First-principles data

| Compound | Space group | Method | Bulk modulus [GPa] | experiment |
|---|---|---|---|---|
| LiAg2 | P-3m1 | DFT (PBEsol) | 75 | - |
| elpasolite K2LiAlF6 | Fm-3m | DFT (PBE) | 48 | - |
| AgCuAl2 | Cm | PET-OMAD-S (machine-learned potential) | 104 | - |
| FeRu3Zn2Ge2 | I4mm | PET-OMat-S (machine-learned potential) | 155 | - |
| MnFe3 | Cmmm | MEAM (force field) | 165 | - |
| Li3Cu2Cl5 | C2/m | DFT (PBE) | 17 | - |
| SnPbZrTiO6 | R3m | DFT (PBEsol) | 131 | - |
| GaAl3N3P | P3m1 | DFT (PBE) | 141 | - |
| MgTa2O6 | Amm2 | DFT (r2SCAN) | 63 | MgTa2O6 (P42/mnm): bulk modulus 205.8 GPa (powder, high-pressure synchrotron X-ray diffraction) |
| zinc-blende CdSe | F-43m | MACE-MPA-0 (machine-learned potential) | 39 | CdSe (P63mc): bulk modulus 55 GPa |
| Sn3Ge4C3 | Cm | MACE-MPA-0 (machine-learned potential) | 99 | - |
| RhCoPt2 | C2/m | MACE-MPA-0 (machine-learned potential) | 246 | - |
| Sn3Ge6Se2S4Te3 | Cm | PET-OMAD-S (machine-learned potential) | 39 | - |
| Fe2Co3Ni3 | P-4m2 | EAM (force field) | 160 | - |
| SnSi3C4 | P-43m | DFT (LDA) | 205 | - |
| InTe | Fm-3m | PET-MAD-S 1.6 (machine-learned potential) | 40 | bulk modulus 69.7 GPa (6-coordinate) |